Calculated properties

| crystal | space group | functional | remark | result | lab value |
|---|---|---|---|---|---|
| LiClO<sub>4</sub> (lithium perchlorate) | Pnma | r2SCAN0 | - | theoretical E<sub>gap</sub> 9.93 eV | - |
| U<sub>2</sub>Pt<sub>3</sub>Si | P6<sub>3</sub>/mmc | GGA-PBE | - | largest atomic magnetic moment 1.78 μ_B; volume magnetization μ<sub>0M</sub> 0.46 T; absolute spin polarisation at the Fermi level 57 %; energy of the lowest non-ferromagnetic order relative to the ferromagnetic state 12 meV per magnetic atom | - |
| Ruddlesden–Popper Sr<sub>3</sub>V<sub>2</sub>O<sub>7</sub> | - | GGA-PBE | - | net spin moment 0.00 μB/atom | - |
| K2Pt | Fm-3m | r2SCAN+rVV10 | - | theoretical direct gap E<sub>g</sub>^dir 1.63 eV | - |
| Na<sub>4</sub>FeO<sub>4</sub> (sodium ferrate(IV)) | I-4 | r²SCAN | the magnetic order is undecided | largest atomic magnetic moment 2.86 μ_B; volume magnetization μ<sub>0M</sub> 0.00 T; energy of the lowest non-ferromagnetic order relative to the ferromagnetic state -0.9 meV per magnetic atom | Na4FeO4 (P-1): ordered moment 3.36 μB (for Fe, give or take 0.12, at 2 K, by neutron diffraction, on a powder) |
| Co<sub>2</sub>CrO<sub>6</sub> | P-31m | r²SCAN | - | mass density 4.77 g/cm³; cohesive energy per atom 4.63 eV/atom; density of states at the Fermi energy 0.576 per eV per atom | - |
| palmierite-type Ba<sub>3</sub>Nb<sub>2</sub>O<sub>8</sub> | R-3m | r2SCAN+rVV10 | - | mass density 5.41 g/cm³; energy relative to competing phases 45 meV per atom; cohesive energy per atom 6.51 eV/atom | - |
| ZrNiAl2 | Cmcm | r²SCAN | - | shear modulus G 81 GPa; elastic modulus 204 GPa | - |
| W<sub>4</sub>Be<sub>2</sub>C<sub>5</sub> | R-3m | r²SCAN | - | shear modulus G 271 GPa; elastic modulus 647 GPa | - |
| LiAlVN<sub>3</sub> | Cc | r²SCAN | - | average volume per atom 11.0 Å³/atom | - |
| Al<sub>4</sub>CO<sub>4</sub> (aluminum tetraoxycarbide) | Cmc2<sub>1</sub> | r²SCAN | - | incompressibility 148 GPa | - |
| Li<sub>2</sub>ZnGeSe<sub>4</sub> | Pc | r²SCAN | - | mass density 4.14 g/cm³; energy relative to competing phases -19 meV per atom; cohesive energy per atom 3.24 eV/atom | density 4.193 g/cm³ (monoclinic, calculated from X-ray cell) |
| SbSBrCl6 | Fmm2 | r2SCAN+D4 | - | mass density 2.76 g/cm³ | - |
| BaAg2O2 | I41/amd | HSE | - | theoretical E<sub>gap</sub> 3.09 eV | - |
| NbGaSi | P3212 | r²SCAN | - | incompressibility 155 GPa | - |
| YZrSb | I4/mmm | r²SCAN | - | mass density 6.57 g/cm³; energy relative to competing phases 15 meV per atom; cohesive energy per atom 5.06 eV/atom; density of states at the Fermi energy 0.92 per eV per atom | - |
| CsAgCdO<sub>2</sub> | P2/c | HSE | - | theoretical direct gap E<sub>g</sub>^dir 2.77 eV | - |
| La<sub>3</sub>BiS<sub>6</sub> | Pmn2<sub>1</sub> | r2SCAN+rVV10 | - | average volume per atom 24.6 Å³/atom | - |
| LiY2CuTe4 | Pmc21 | r²SCAN | - | enthalpy of formation -1.26 eV/atom | - |
| LiYbSi<sub>2</sub>O<sub>6</sub> | C2/c | PBEsol with Hubbard-I f levels | - | DFT+Hubbard-I bandgap, when zero or bounded by a 4f state 4.4 eV | - |
| Na<sub>3</sub>FeF<sub>5</sub> | C2/c | r2SCAN+U | - | mass density 3.36 g/cm³; energy relative to competing phases 115 meV per atom | - |
| ScNiGe | Pnma | GGA-PBE | - | net spin moment 0.00 μB/atom | - |
| wurtzite BP | P63mc | GGA-PBE | - | mass density 2.95 g/cm³; energy relative to competing phases 11 meV per atom; cohesive energy per atom 5.28 eV/atom | BP (F-43m): cohesive energy 5.04 eV per atom (heats of formation); BP (sphalerite, F-43m): density 2.9 g/cm³ (low-temperature form) |
| LiSrN | P42/mmc | r²SCAN | - | incompressibility 58 GPa | - |